First-principles data

We ran SevenNet-l3i5 (machine-learned potential) on face-centered cubic Pt (biaxially strained by +1.5% in the (001) plane) and found that its mean atomic volume is 15.8 Å3/atom. Experimentally, unstrained Pt (Fm-3m) has a volume of 15.09 Å³/atom (diffraction).
We ran HSE06 hybrid DFT on TiSi2C3 (I-4m2) (biaxially strained by -0.5% in the (001) plane) and found that its calculated smallest valence-to-conduction band gap at the same k-point is 1.696 eV.
When In3AlAs4 (P-4m2) is calculated with PBEsol+D3 (remark: doubtful: the gap is so narrow that the bands may be crossed or inverted), the calculated electronic band gap is 0.07 eV.
We ran r2SCAN meta-GGA on AgCuSn2 (P3m1) and found that its mean atomic volume is 20.8 Å3/atom.
We ran DFT (PBEsol) on InGa2AlP4 (I-42m) and found that its C33 is 123.1 GPa, its C44 is 57.70 GPa, its νH is 0.264, its empirical Vickers hardness estimate is 6.769 GPa, its vL (polycrystal) is 5.965 km/s and its polycrystalline transverse sound velocity is 3.378 km/s.
We ran RPBE on BN (F-43m) (biaxially strained by +1% in the (001) plane) and found that its orientationally averaged effective hole mass (harmonic average) is 0.523 mₑ, its elastic strain energy is 3.261 meV atom⁻¹ and its mean in-plane stress σ∥ (positive = tensile) is 8.583 GPa.
When NbMo2 (I4/mmm) is calculated with DFT (PBEsol), the B0 is 247 GPa.
We ran DFT (PBEsol) on NiCu2Pt (F-43m) and found that its density is 12.98 g/cm³, its mean nearest-neighbour distance is 2.511 Å, its unit cell dimension a is 5.798 Å and its ⟨d⟩ from the Pt site to its 8 NNs is 2.511 Å.